According to rev-vdW-DF2, Ga₂B₂N₃As (space group Pmm2) (under an applied pressure of 8 GPa) has a volume of 12.0 Å³ per atom.
According to DFT (PBEsol), ordered W₀.₅Mo₀.₅N (space group Imm2) (uniaxial strain ε = +2.4% along [010]) has a density of states within about 0.4 eV of the Fermi level of 0.557 states/eV per atom.
According to SevenNet-0 (machine-learned potential), Ti₂Mo₂C₃Si (space group P6₃/mmc) (biaxial ε∥ = -0.8%, (0001) plane) has a volume of 11.7 Å³ per atom.
Measurements on SiO2 (amorphous) find an electron mass of 0.5 m_e (film, tunnelling effective mass, thermally grown thin oxide, Fowler-Nordheim tunnelling). According to TPSS, high quartz (silica) (uniaxial strain ε = +1% along [0001]) has a mean electron effective mass of 0.54 electron masses.
According to r2SCAN meta-GGA, InCuO (space group P4₃22) has a volume of 18.1 Å³ per atom.
According to HSE06@PBE, a nanosheet of W₃Se₅S (+2% equibiaxial in-plane strain) (remark: doubtful) has an electron affinity of 3.32 eV.
According to PBE+U, MnCoNi4O8 (space group F-43m) has a volume of 10.4 Å³ per atom.
According to DFT (PBE), Pb₂HfRuO₆ (space group C2/m) has a volume of 13.3 Å³ per atom.
At the DFT (PBE) level, GaAlN2 (space group Cm) shows a computed smallest direct gap of 2.767 eV.
According to DFT (PBEsol), Pt5InP (space group P4/mmm) has a density of states within about 0.2 eV of the Fermi level of 0.183 states/eV per atom.
At the PET-MAD-S 1.6 (machine-learned potential) level, In5P2As3 (space group Imm2) (-1% biaxial strain in the (010) plane) shows an energy relative to the unstrained cell of 1.926 meV/atom and a mean in-plane stress, positive in tension of -1.133 GPa.
According to DFT (PBE), SiGe (space group I-4m2) has a formation energy of 0.03 eV per atom.
At the rev-vdW-DF2 level, La₂RuAlO₆ (space group P4/mmm) (under an applied pressure of 3 GPa) shows a computed band gap of 0.00 eV.
According to DFT (PBE), BaSnZr₂O₆ (space group P4/mmm) (remark: doubtful: it includes the strain energy of another functional's geometry) has a formation energy of -2.81 eV per atom.
According to PBE+D3(BJ), AuBiF₄ (space group Cmmm) has a volume of 19.5 Å³ per atom.
Experiment gives NbS2 (3-layer polytype, R3m) a bulk modulus of 57 GPa (powder X-ray diffraction in a diamond anvil cell to 14 GPa). At the rVV10 level, niobium disulfide (space group P6₃/mmc) (at the lattice parameters of NbSe₂) shows a bulk modulus of 21 GPa.
According to GFN1-xTB (tight binding), CTi3O8 (space group P3m1) (remark: without LO-TO splitting) has a highest zone-center phonon frequency of 1092 cm⁻¹.
At the PBE+U level, YMn₆NiO₁₂ (space group C2/m) shows a net magnetic moment of 1.25 μB per atom.
According to HSE06@PBE, a nanosheet of InBiSb₄Se₆Te₃ has a computed band gap of 1.01 eV.
At the MACE-MPA-0 (machine-learned potential) level, Li₂Pd₃SSe₈ (space group R-3m) shows a shear modulus (Hill average) of 9.48 GPa, a Young's modulus (Hill average) of 26.41 GPa, an elastic constant C11 of 67.37 GPa, an elastic constant C12 of 36.77 GPa, an elastic constant C13 of 28.03 GPa and an elastic constant C33 of 53.52 GPa.
According to PET-OMat-S (machine-learned potential), Ti₂Ni₂GeSi₃ (space group Pm) has a formation energy of -0.41 eV per atom.
At the MACE-MPA-0 (machine-learned potential) level, Ni₂CuAl₃ (space group Pm) shows a volume of 12.9 Å³ per atom.
According to DFT (PBEsol), Ag₃In (space group P-3m1) (biaxial ε∥ = +2.4%, (0001) plane) has a density of states within about 0.2 eV of the Fermi level of 0.284 states/eV per atom and a mean in-plane stress, positive in tension of 3.232 GPa.
At the r2SCAN meta-GGA level, Mg₂ZnO₃ (space group C2/m) (C2/m ordered phase, 44% dissimilar pairs) shows an energy relative to the C2/m order with 50% unlike pairs of 1.471 meV/atom.